When Na4SrSb2 in R-3m, #166 is calculated with r2SCAN + SOC, the r2SCAN gap with the coupling is 1.22 eV.
When SrNb2V2O11 in R-3m, #166 is calculated with r2SCAN + SOC, the r2SCAN gap with the coupling is 2.58 eV. In the lab, SrNb2V2O11 (Cm) shows a band gap of 2.01 eV (powder, UV-vis diffuse reflectance).
When CsRb2AsS4 in I-42m, #121 is calculated with r2SCAN + SOC, the r2SCAN gap with the coupling is 2.43 eV.
When Mg3Zr2TiN6 in C2/m, #12 is calculated with r2SCAN + SOC, the r2SCAN gap with the coupling is 1.09 eV.
We ran r2SCAN + SOC on Ag2CuAsS4 in I-4, #82 and found that its r2SCAN gap with the coupling is 0.56 eV.
When CsAuP in Cmce, #64 is calculated with r2SCAN + SOC, the r2SCAN gap with the coupling is 1.00 eV.
When KSbSeS in P-1, #2 is calculated with r2SCAN + SOC, the r2SCAN gap with the coupling is 1.51 eV.
We ran r2SCAN + SOC on C16H24Br2N4O2S2 in P-1, #2 and found that its r2SCAN gap with the coupling is 3.47 eV.
When Tl2SeCl6 in Fm-3m is calculated with r2SCAN + SOC, the r2SCAN gap with the coupling is 2.47 eV.
When C17H12F12N12 in I-4 is calculated with r2SCAN + SOC, the r2SCAN gap with the coupling is 5.23 eV.
When C14H9LaN2O10 in P-1 is calculated with r2SCAN + SOC, the r2SCAN gap with the coupling is 2.69 eV.
We ran r2SCAN + SOC on InSiP3 in Pnma, #62 and found that its r2SCAN gap with the coupling is 0.17 eV.
We ran r2SCAN + SOC on rhombohedral Sb2Se3 and found that its r2SCAN gap with the coupling is 0.05 eV. Experiment gives Sb2Se3 (phase not stated) a band gap of 1.2 eV (direct, approximate).
We ran r2SCAN + SOC on TaOI2Br in C2/m, #12 and found that its r2SCAN gap with the coupling is 1.31 eV.
We ran r2SCAN + SOC on Sr2OsO6 in P21/c, #14 and found that its r2SCAN gap with the coupling is 1.41 eV.
We ran r2SCAN + SOC on C10H10N2 in P21, #4 and found that its r2SCAN gap with the coupling is 3.07 eV.
When C16H13BrN2O2 in P-1, #2 is calculated with r2SCAN + SOC, the r2SCAN gap with the coupling is 3.98 eV.
When Sn2(SO4)3 in P-1, #2 is calculated with r2SCAN + SOC, the r2SCAN gap with the coupling is 3.78 eV.
We ran r2SCAN + SOC on C12H12ClNO2S3 in P-1, #2 and found that its r2SCAN gap with the coupling is 1.80 eV.
When Ac3ScP2N6 in P-3m1, #164 is calculated with r2SCAN + SOC, the r2SCAN gap with the coupling is 1.35 eV.
When C24H12B2N4S4 in P-1, #2 is calculated with r2SCAN + SOC, the r2SCAN gap with the coupling is 0.56 eV.
We ran r2SCAN + SOC on AgNbWO6 in P-31c and found that its r2SCAN gap with the coupling is 1.73 eV.
We ran r2SCAN + SOC on Rb2YbCdAs2 in P-4m2, #115 and found that its r2SCAN gap with the coupling is 0.05 eV.
We ran r2SCAN + SOC on Zr3Ni4Bi2Sb2 in I-42m, #121 and found that its r2SCAN gap with the coupling is 0.56 eV.